Pd2Ni5 in C2/m, (100) surface, 12.5 Å film
functional: LDA
magnetization M: 0.55 Bohr magnetons per atom

TiWMoNi intermetallic in F-43m
functional: EAM (force field)
G_Hill: 74.90 GPa
Young's modulus E in the Hill approximation: 198.6 GPa
elastic stiffness constant C11: 255.8 GPa
elastic stiffness constant C12: 156.8 GPa
elastic stiffness constant C44: 98.83 GPa
Poisson's ratio from the Hill-averaged bulk and shear moduli: 0.326

3R-MoSSe
functional: HSE06
theoretical Eg: 1.20 eV
experimental value: MoSSe (Janus 1H monolayer, P3m1): optical gap = 1.75 eV (monolayer, 77 K, photoluminescence)

tantalum niobium phosphide (TaNbP4) in Cm, substitutional Sn on the Nb site (Sn_Nb), site fraction 1/6
functional: r2SCAN
ΔE_sub: 4.64 eV

rocksalt InN
functional: revPBE
DOS near EF (about ±0.4 eV): 0.018 states/eV per atom

Ru2Pt2NiAl5 in P4mm, (110) surface, 8.7 Å film
functional: PBE
theoretical Eg: 0.00 eV

Ti4Ba2PbSrO12 in I4/mmm
functional: PBEsol
atomic volume: 12.2 Å3/atom

tantalum tungsten nitride (Ta3WN4) in P-6m2, substitutional vanadium on the Ta site (site 2 of 2), site fraction 1/12
functional: LAK
DOS near EF (about ±0.4 eV): 0.256 states/eV per atom

Sn3GeSSe7 in Pm, two-dimensional (2D) nanosheet, 1-layer
functional: SevenNet-0+D3(BJ) (machine-learned potential)
cleavage energy: 0.30 J m-2

hafnium sulfide (Hf2S) in P63/mmc, neutral vacancy on the S sublattice (V_S), Hf-rich case, periodic cell with 24 atoms
functional: PBEsol
formation energy E_f: 1.06 eV

MgZnO2 in R-3m, (11-20) surface, 9.1 Å film
functional: PBE
surface energy γ: 1.69 J m-2

InGaAsSb in P3m1, (11-20) surface, 8.7 Å film
functional: PBE
ionisation energy: 4.85 eV

Ga4Te2SeS in P3m1, neutral vacancy on the Ga sublattice (V_Ga) (site 4 of 4), 32 atoms per supercell, pure elements as reference
functional: r2SCAN+rVV10
remark: doubtful: it includes the strain energy of another functional's geometry
formation energy E_f: 2.16 eV

Rb3Cs3Cl3IBr2 in Cmm2
functional: PBEsol
atomic volume: 35.0 Å3/atom

Sc3Cd intermetallic in P63/mmc, (0001) surface plane, 10.4 Å thick layer
functional: PBE
DOS near EF (about ±0.2 eV): 1.855 states/eV per atom

spinel Mg2SiO4, neutral vacancy on the Si sublattice (V_Si), calculated in a cell of 56 atoms
functional: PBEsol
theoretical largest energy gap near the Fermi level: 4.355 eV
theoretical energy of the lowest unoccupied state relative to the highest occupied state: 0.000 eV
experimental value: undoped Mg2SiO4 (forsterite, Pnma): band gap = 8.7 eV (300 K, normal-incidence specular reflectance)